crystal & space group & system & theory & remark & total magnetic moment per atom [Bohr magnetons per atom] & measured \\
\hline
CsCl-type CrFe & - & (1+1) SL & LDA & - & 0.9 & Fe0.5Cr0.5 (alloy, Im-3m): saturation moment per atom 0.93 μB (saturation magnetisation at 0 K) \\
hexagonal CsVI$_{3}$ & P6$_{3}$/mmc, no. 194 & - & PBEsol & - & 0.6 & - \\
monoclinic PdCo$_{2}$Pt & C2/m, no. 12 & - & SCAN & - & 1.1 & - \\
orthorhombic PdFeCoNi & Pmmm, no. 47 & - & revPBE & - & 1.4 & Fe0.25Co0.25Ni0.25Pd0.25 (alloy, Fm-3m): saturation moment per atom 1.478 μB (magnetization isotherm at 50 K) \\
orthorhombic Fe$_{4}$Co$_{2}$AgAu & Pmmm, no. 47 & (1+1) SL & PBEsol & - & 1.8 & - \\
rhombohedral TiCrCoNiSb$_{2}$ & R3m, no. 160 & (1+1) SL & PBE & - & 0.5 & - \\
hexagonal Ti$_{4}$Ta$_{2}$AlCrC$_{4}$ & P$\bar{6}$m2, no. 187 & (1+1) SL & PBEsol & - & 0.2 & - \\
hexagonal LaCeCl$_{6}$ & P$\bar{6}$, no. 174 & - & HSE06+D3(BJ) & - & 0.1 & - \\
Eu2STe & P4/mmm & - & LDA (VWN) & - & 3.5 & - \\
VTeSe & - & nanosheet & LDA & - & 0.3 & - \\
L12 Fe$_{3}$Pt & Pm$\bar{3}$m, no. 221 & - & LDA & - & 1.9 & saturation moment per atom 2.2 μB (Cu3Au (L1_2) type, ordered, extrapolated to 0 K, magnetization) \\
Mn6Zn2CN & P4/mmm & - & HSE06 & - & 2.0 & - \\
FeRuCo3Ni3 & P-4m2 & 1 + 1 superlattice & PBEsol & - & 1.3 & - \\
trigonal Mn$_{2}$CoNiSi$_{2}$ & P$\bar{3}$m1, no. 164 & (2+2) SL & PBEsol & - & 0.8 & - \\
hexagonal InMnO$_{3}$ & P6$_{3}$/mmc, no. 194 & - & PBEsol & not the ground state & 0.7 & - \\
CrPCl & - & nanosheet, two monolayers stacked with a 180° twist, phosphorus above chlorine & r2SCAN+rVV10 & - & 0.7 & - \\
tetragonal SrCaFe$_{2}$O$_{4}$ & P4/mmm, no. 123 & (1+1) SL & revPBE & - & 0.7 & - \\
cubic Ni & Fm$\bar{3}$m, no. 225 & - & PBEsol & - & 0.6 & saturation moment per atom 0.604 μB (extrapolated to 0 K) \\
Fe2Pt4CuNi & Pmma & 2 + 2 superlattice & PBE & - & 1.1 & - \\
hexagonal EuGe$_{2}$ & P6/mmm, no. 191 & - & PW91 & - & 2.3 & - \\
FeBr2 & - & sheet, two layers, parallel, Br over Fe & PBE & - & 1.3 & - \\
trigonal NaCuIn$_{2}$I$_{8}$ & P3m1, no. 156 & (1+1) SL & r2SCAN+D3(BJ) & - & 0.0 & - \\
monoclinic FeCoSb$_{2}$PS & Pm, no. 6 & (2+2) SL & PBEsol & - & 0.1 & - \\
hexagonal CoPd & P$\bar{6}$m2, no. 187 & (1+1) SL & PBEsol & - & 1.1 & CoPd (Fm-3m): saturation moment per atom 1.16 μB (extrapolated to 0 K and infinite field, magnetic induction) \\